Computed values

Task: estimate the HSE06 result for the barium titanium oxide BaTi4O9 (space group Pmmn).
Answer: p-type Fermi surface complexity factor calculated with the HSE06 hybrid functional 1.9, hole mass m_h along the lowest-mass direction with the HSE06 hybrid functional 2.87 m_0, largest principal hole effective mass (HSE06) 25.61 m_0, smallest HSE06 direct gap between the top two valence bands near the band edge 0.00 eV, assured HSE06 complexity factor for holes 1.5 and assured hole density-of-states effective mass (HSE06) 5.80 m_0

Task: estimate the r²SCAN result for the scandium sulfide Sc5S2 (space group C2/c).
Answer: cell volume per atom 20.3 Å³/atom

Task: estimate the r²SCAN result for TiVN (space group P4/nmm).
Answer: r2SCAN resistivity of a square wire of width 8 nm at 300 K 24.3 micro-ohm cm

Q: What does r2SCANh give for La4Ga6O15 (space group Ima2)?
A: The cell volume per atom is 13.5 Å³/atom.
As measured, La4Ga6O15 (Ima2) has a volume of 13.54 Å³/atom (293 K, diffraction).

Task: estimate the HSE06 result for ordered Sc2Te0.5S2.5 (space group C2/m).
Answer: computed bandgap energy 0.52 eV

Q: What does HSE06 give for intermetallic SrCaSn (space group Pnma)?
A: The computed bandgap energy is 0.68 eV.

Task: estimate the r²SCAN result for LN-type ZnTiO3.
Answer: κ_lat along the a axis at 300 K from the phonon Boltzmann equation in r2SCAN 5.12 W m⁻¹ K⁻¹, b-axis lattice thermal conductivity at 300 K from the Boltzmann transport equation with r2SCAN 5.12 W m⁻¹ K⁻¹, lattice thermal conductivity κ_L in the c direction at 300 K from the phonon BTE with the r2SCAN functional 5.65 W m⁻¹ K⁻¹, phonon MFP at 50% of cumulative κ_L at 300 K from the Boltzmann transport equation with r2SCAN 33.6 nm, κ_L (avg., isotopically pure, 300 K, r2SCAN-BTE) 5.33 W m⁻¹ K⁻¹ and four-phonon (4ph) share of scattering among the phonons responsible for heat transport at 300 K from the Peierls–Boltzmann equation in r2SCAN 11.7 %

Q: What does r²SCAN give for the (310) surface of Ca3Cu4Si4 (space group Immm) (remark: perhaps lowered by a distortion)?
A: The surface energy σ is 0.98 J/m^2.

Task: estimate the Meep, on r2SCAN result for ordered Sr1.5Ca1.5Ru2O7 (space group P1).
Answer: dense-line contrast of the mask 99.9 % and reticle-induced offset in best focus between two pitches 8.4 nm

Task: estimate the r²SCAN result for Ti8ON3 (space group C2/m).
Answer: superconducting gap variation across the Fermi surface (r2SCAN, SOC-corrected where applicable) 32 %, London magnetic penetration depth of the defect-free crystal 80 nm, r2SCAN superconducting coherence length in the clean limit, including any spin-orbit correction 19 nm, λ⟨ω²⟩ (r2SCAN, with any SOC correction) 900 meV² and ω_log (r2SCAN, with any SOC correction) 25.9 meV

Task: estimate the r²SCAN result for brownmillerite-type Sr2In2O5.
Answer: κ_lat along the a axis at 300 K from the phonon Boltzmann equation in r2SCAN 2.39 W m⁻¹ K⁻¹, b-axis lattice thermal conductivity at 300 K from the Boltzmann transport equation with r2SCAN 2.50 W m⁻¹ K⁻¹, lattice thermal conductivity κ_L in the c direction at 300 K from the phonon BTE with the r2SCAN functional 2.60 W m⁻¹ K⁻¹, phonon MFP at 50% of cumulative κ_L at 300 K from the Boltzmann transport equation with r2SCAN 28.9 nm, κ_L (avg., isotopically pure, 300 K, r2SCAN-BTE) 2.50 W m⁻¹ K⁻¹ and four-phonon (4ph) share of scattering among the phonons responsible for heat transport at 300 K from the Peierls–Boltzmann equation in r2SCAN 8.4 %

Q: What does r²SCAN give for the (100) facet of barium neodymium aluminum oxide Ba2NdAlO5 (space group P21)?
A: The surface energy σ is 0.98 J/m^2.